barium orthotitanate (space group I4/mmm, tetragonal)
functional: r2SCAN+rVV10
theoretical band gap: 2.20 eV

chalcopyrite magnesium germanium phosphide
functional: r2SCANh
theoretical band gap: 2.18 eV
observed: MgGeP2 (sphalerite, F-43m): band gap = 2.0 eV

Zr$_{5}$NiSb$_{3}$ (space group P6$_{3}$/mcm, hexagonal)
functional: DFT (PBEsol)
theoretical band gap: 0.00 eV

ordered Mg$_{2}$In$_{0.125}$Ga$_{0.875}$PN$_{4}$ (space group Cm, monoclinic)
functional: r2SCANh
theoretical band gap: 3.83 eV

Er$_{2}$GeS (space group I4$_{1}$/amd, tetragonal)
functional: r2SCAN meta-GGA
remark: 4f levels left out
theoretical band gap: 0.00 eV

Ag2Ga2Se3S (space group C2)
functional: HSE06 with spin-orbit coupling
theoretical band gap: 1.60 eV

Pt$_{2}$Ge$_{3}$ (space group Pnma, orthorhombic)
functional: r2SCAN+rVV10
theoretical band gap: 0.00 eV

příbramite (copper antimony diselenide) (space group Pnma, orthorhombic)
functional: r2SCAN+rVV10
theoretical band gap: 0.70 eV
observed: band gap = 1.04 eV (powder, diffuse reflectance)

Ag$_{16}$Al$_{7}$SiB$_{8}$NS$_{31}$ (space group P1, triclinic), without spin polarization
functional: B3LYP
theoretical band gap: 3.24 eV

Cu$_{4}$HfTe$_{4}$ (space group P-43m, cubic)
functional: r2SCAN meta-GGA
theoretical band gap: 1.55 eV

Ho$_{3}$CoO$_{6}$ (space group Cmc2$_{1}$, orthorhombic)
functional: HSE06 hybrid DFT
remark: 4f levels left out
theoretical band gap: 3.27 eV

LiAg$_{7}$Ga$_{8}$O$_{16}$ (space group P1, triclinic)
functional: r2SCANh
theoretical band gap: 1.69 eV

c-silicon
functional: HSE06 hybrid DFT
theoretical band gap: 1.13 eV
observed: band gap = 1.12 eV (diamond cubic, 300 K, absorptance spectroscopy with Tauc analysis)

CrTi$_{15}$S$_{32}$ (space group R-3m, rhombohedral)
functional: r2SCANh
theoretical band gap: 0.00 eV

rocksalt magnesium sulfide (space group Fm-3m, cubic)
functional: r2SCAN+rVV10
theoretical band gap: 3.44 eV

Al$_{5}$As$_{3}$Se$_{3}$ (space group Pmm2, orthorhombic)
functional: G0W0 with spin-orbit coupling
theoretical band gap: 2.65 eV